crystal  symmetry  case  lab value  theory  atomic volume [Å³/atom]
B2 rhodium aluminide  Pm3̄m  at 10 GPa  -  PET-MAD-S 1.6 (machine-learned potential)  12.6
InBN₂  P6̄m2  -  -  LDA  14.1
MoSbBr  P-6m2  -  -  rev-vdW-DF2  22.5
ordered In₀.₂₅Ga₀.₇₅P  R3m  +2.4% biaxial strain in the (11-20) plane  -  PBEsol  22.1
Zr₂Sn₃S₅Se₅  P3m1  -  -  LDA  23.1
MgSO4  Cmcm  -1% biaxial strain in the (001) plane  unstrained MgSO4 (Cmcm): volume = 10.96 Å³/atom (4 K, diffraction)  PBEsol  10.9
ordered Ga₀.₇₅Al₀.₂₅N  P3m1  -  -  GFN1-xTB (tight binding)  12.8
LaY₅Al₂O₁₂  Cm  -  -  r2SCAN  13.4
W₄CS  I4̄m2  -  -  AM05  13.7
MnPtSb  F-43m  -  volume = 19.86 Å³/atom (diffraction)  PBEsol  19.3
ordered Sn₀.₂₅Si₀.₇₅  Imm2  -  -  GFN1-xTB (tight binding)  24.1
Mo2N  R-3m  -  Mo2N (I41/amd): volume = 11.76 Å³/atom (diffraction)  r2SCAN  12.0
Zn3HgS3Se  Pm  -  -  PBEsol  21.4
WNb3S7Se  P3m1  +1% biaxial strain in the (0001) plane  -  PBE+D3(BJ)  19.0
Sr₂HfTiO₆  P4/mmm  -  -  PBE  13.2
ordered Sn₀.₅Ge₀.₅O₂  Cmmm  +1% biaxial strain in the (001) plane  -  LDA  10.5
PdPtGeSi  Pm  -  -  PBE  16.0
TaVNb₂O₁₀  Cm  at 2.5 GPa  -  r2SCAN  12.9
Al3PAs2  P3m1  -2% uniaxial strain along [11-20]  -  GFN1-xTB (tight binding)  21.3
Au₃AgSn₄  R3  -0.5% biaxial strain in the (0001) plane  -  PBE  22.9
Ti2Nb2MoN5  Cm  +1.2% biaxial strain in the (001) plane  -  PBEsol  10.0
YCo₁₂B₆  R3̄m  -  -  PBE  9.9
corundum-type In2O3  R-3c  -  volume = 12.61 Å³/atom (diffraction)  PBEsol  12.8
D019 Ti3Ga  P63/mmc  -0.75% biaxial strain in the (0001) plane  unstrained Ti3Ga (P63/mmc): volume = 16.54 Å³/atom (diffraction)  PET-OMat-S (machine-learned potential)  16.2